SnGeO4 [Cmmm] by DFT-r2SCAN -> length of lattice vector a 6.437 Å, unit-cell parameter b 6.551 Å, unit-cell parameter c 3.050 Å, ρ 6.593 g/cm³, nearest-neighbor distance averaged over all atoms 1.924 Å
GaBNP [P3m1, trigonal] by DFT-PBEsol -> average volume per atom 11.9 Å³ per atom
α-LiAlO2 [R-3m], +1% biaxial strain in the (0001) plane, other dimensions held by DFT-PBEsol -> nearest-neighbor distance averaged over all atoms 1.974 Å, shortest Li–neighbor distance in the first coordination shell 2.118 Å, maximum distance from Li to its first-shell neighbors 2.118 Å
TaNbAsP [Imm2], -2.4% biaxial strain in the (100) plane, other dimensions held by DFT-PBEsol -> ΔE vs. the undeformed cell 28.22 meV atom⁻¹, average in-plane stress (tensile positive) -11.91 GPa
ScTaO4 [P2/c], on the lattice of InTaO4 by DFT-PBE -> hole effective mass m_h* harmonically averaged over directions 2.748 m0
LaReSbBi [I4/mmm, tetragonal] by WC -> D(E) averaged from about 0.2 eV below to about 0.2 eV above E_F 0.770 states/eV per atom
MnCo6Pt [P4/mmm, tetragonal], -0.75% (100) biaxial strain by DFT-PBEsol -> D(E) averaged from about 0.2 eV below to about 0.2 eV above E_F 1.569 states/eV per atom, near-E_F spin polarization -13.62 %, maximum site-projected spin moment 1.434 μ_B, ΔE vs. the undeformed cell 1.200 meV atom⁻¹, average in-plane stress (tensile positive) -1.936 GPa
Ta2W3MoN6 [P3m1, trigonal], (11-20) in-plane biaxial strain of +3%, no out-of-plane cell relaxation by DFT-PBE -> nearest-neighbor distance averaged over all atoms 2.041 Å, shortest W–neighbor distance in the first coordination shell 2.013 Å, maximum distance from W to its first-shell neighbors 2.150 Å
W3MoS8 [Imm2, orthorhombic] by DFT-PBE -> calculated bandgap 0.85 eV [expt.: Mo0.25W0.75S2 (alloy, P63/mmc): band gap = 2.27 eV (1 layer, 300 K, scanning tunnelling spectroscopy)]
ScBiGa2O6 [R3, rhombohedral] by BLYP -> average volume per atom 12.6 Å³ per atom
PbSnO3 [Amm2] by DFT-r2SCAN -> ρ 8.981 g/cm³, nearest-neighbor distance averaged over all atoms 2.109 Å, length of lattice vector a 4.085 Å, unit-cell parameter b 5.794 Å, unit-cell parameter c 5.842 Å, average nearest-neighbor distance at the 6-coordinate Sn site 2.061 Å [expt.: PbSnO3 (phase not stated): density = 8.1 g/cm³]
TmVB2 [P63/mmc] by DFT-PBE -> length of lattice vector a 3.503 Å, unit-cell parameter c 10.26 Å